r²SCAN predicts that cubic LiHfRhSn (space group #216) has a volume of 16 Å³/atom.

r²SCAN predicts that Y5AgAu4 (space group P4/mmm) has a volume of 23 Å³/atom.

r²SCAN predicts that trigonal Sc<sub>2</sub>Mg<sub>3</sub>Pd<sub>4</sub> (space group #164) has a volume of 17 Å³/atom.

r²SCAN gives hexagonal CaLaPd<sub>8</sub>B<sub>2</sub> (space group #191) a volume of 16 Å³/atom.

r²SCAN+rVV10 gives trigonal Ti<sub>3</sub>Se<sub>2</sub>S<sub>4</sub> (space group #156) a volume of 20 Å³/atom.

r²SCAN gives hexagonal Zr<sub>2</sub>PtAl<sub>3</sub> (space group #194) a volume of 17 Å³/atom.

When La5In3Br (P63/mcm) is measured, the volume is 31.74 Å³/atom (293 K, diffraction). r²SCAN gives hexagonal La<sub>5</sub>In<sub>3</sub>Br (space group #193) a volume of 32 Å³/atom.

In the lab, TlCu(SO4)(OH) (P21/m) shows a volume of 12.96 Å³/atom (diffraction). r²SCAN+U+rVV10 predicts that TlCu(SO4)(OH) (space group P21/m) has a volume of 13 Å³/atom.

r²SCAN predicts that hexagonal Sc<sub>6</sub>Sn<sub>2</sub>Si (space group #189) has a volume of 23 Å³/atom.

r²SCAN predicts that tetragonal La<sub>2</sub>CoAl<sub>4</sub>Ge<sub>2</sub> (space group #139) has a volume of 20 Å³/atom.

r²SCAN+rVV10 gives monoclinic CoMn<sub>5</sub>Se<sub>12</sub> (space group #12) a volume of 21 Å³/atom.

r²SCAN predicts that trigonal SrCrTcO<sub>6</sub> (space group #149) has a volume of 13 Å³/atom.